DFT results

With HSE06@PBE, we obtain for the (11-20) surface of K2ClBr (space group R-3m) (4.5 Å film) a calculated band-gap energy of 5.39 eV.
With HSE06@PBE, we obtain for the (001) surface of TeO2 (space group P43212) (7.4 Å film) a calculated band-gap energy of 4.49 eV. Experiment gives TeO2 (P41212) an optical gap of 3.69 eV (from a Tauc plot for an indirect gap, at room temperature, by diffuse reflectance, on a powder).
With DFT-HSE06, we obtain for a sheet of HfS3 a calculated band-gap energy of 2.05 eV.
Calculations on a two-dimensional (2D) nanosheet of Al₂TeSe with DFT (LDA) yield a calculated band-gap energy of 1.71 eV.
With HSE06@PBE, we obtain for BTaO₄(100) surface (space group I4₁/amd, #141) (9.3 Å thick film) a calculated band-gap energy of 4.91 eV.
Calculations on W₃Mo₂(010) surface (space group Fmmm, #69) (4.4 Å thick film) with DFT (LDA) yield a calculated band-gap energy of 0.00 eV.
Calculations on a sheet of HfSSe (space group P3m1) (3 layers) with HSE06@PBE yield a calculated band-gap energy of 1.44 eV.
Calculations on Hg3Zn5S8 (space group Pm) with DFT-PBE yield a calculated band-gap energy of 0.93 eV.
With DFT-PBEsol, we obtain for VWO5 (space group Pmma) a calculated band-gap energy of 0.00 eV.
Calculations on Ga₃AlP₂As₂(010) surface (space group Cm, #8) (9.8 Å thick film) with DFT-PBEsol yield a calculated band-gap energy of 0.76 eV.
Calculations on InAl₂P₃ (space group P3m1, #156) with DFT-HSE06 yield a calculated band-gap energy of 2.12 eV.
With PBE+rVV10L, we obtain for Hf₂ZrCN₂ (space group I4/mmm, #139) a calculated band-gap energy of 0.00 eV.
Calculations on CuPt-ordered Ga₂PAs(112̄0) surface (7.8 Å thick film) with HSE06@PBE yield a calculated band-gap energy of 1.71 eV. In the lab, bulk Ga2PAs (alloy, F-43m) shows a band gap of 2.0 eV (300 K).
Calculations on WTeMoO9 (space group Amm2) with DFT-PBE yield a calculated band-gap energy of 1.07 eV.
With MS2, we obtain for Ti₅NiBPbSi (space group Pm, #6) a calculated band-gap energy of 0.00 eV.
With DFT-PBEsol, we obtain for the (11-20) surface of ZrSiC2 (space group R3m) (8.2 Å film) a calculated band-gap energy of 0.73 eV.
With HSE06@PBE, we obtain for In3AlGa2Se6 (space group Cm) a calculated band-gap energy of 1.55 eV.
With DFT (LDA), we obtain for a two-dimensional (2D) nanosheet of HfPtSe₂Te₂ (space group Pm, #6) (2 layers thick) a calculated band-gap energy of 0.00 eV.
Calculations on Ta₃Nb₄VN₈ (space group Cm, #8) with r2SCAN+SOC yield a calculated band-gap energy of 0.00 eV.
With r2SCAN+SOC, we obtain for ThPd(001) surface (space group Pnma, #62) (8.7 Å thick film) a calculated band-gap energy of 0.00 eV.
With HSEsol, we obtain for wurtzite CdO (space group P63mc) a calculated band-gap energy of 1.01 eV. When CdO (phase not stated) is measured, the band gap is 0.84 eV (100 K, indirect, thermoreflectance).
Calculations on SnS(010) surface (space group Pnma, #62) (8.0 Å thick film) with HSE03 yield a calculated band-gap energy of 1.49 eV. When bulk SnS (Pnma) is measured, the band gap is 1.1 eV.
Calculations on W₃Ge₂Si₄(010) surface (space group C2/m, #12) (6.9 Å thick film) with DFT-r2SCAN yield a calculated band-gap energy of 0.00 eV.
Calculations on the (100) surface of Li2VO2F (space group C2/m) (8.8 Å film) with DFT-PBE yield a calculated band-gap energy of 0.00 eV.
With DFT-PBEsol, we obtain for PtPdSi(110) surface (space group F4̄3m, #216) (8.1 Å thick film) a calculated band-gap energy of 0.00 eV.
With HSE06@PBE, we obtain for ZnCdSnO₄ (space group Pmc2₁, #26) a calculated band-gap energy of 2.39 eV.
With PBE0@PBE, we obtain for InGaAl₂N₄(100) surface (space group I4̄, #82) (11.3 Å thick film) a calculated band-gap energy of 2.09 eV.
Calculations on WTiO₄(100) surface (space group I4̄m2, #119) (3.9 Å thick film) with DFT-r2SCAN yield a calculated band-gap energy of 0.00 eV.
Calculations on InGaAs₂(112̄0) surface (space group P3m1, #156) (10.5 Å thick film) with r2SCAN+D4 yield a calculated band-gap energy of 1.13 eV. In experiments on Ga0.5In0.5As (alloy), the band gap is 0.8 eV (polycrystal, 100 K, direct, n = 5e16 to 2.5e18 cm-3, photoconductivity).
Calculations on MgZnAl₄Se₈ (space group F4̄3m, #216) with DFT-HSE06 yield a calculated band-gap energy of 2.56 eV.
With DFT-PBE, we obtain for ScNb2VB4 (space group Amm2) a calculated band-gap energy of 0.00 eV.
With DFT-PBE, we obtain for hexagonal PtPb(101̄0) surface (14.9 Å thick film) a calculated band-gap energy of 0.00 eV.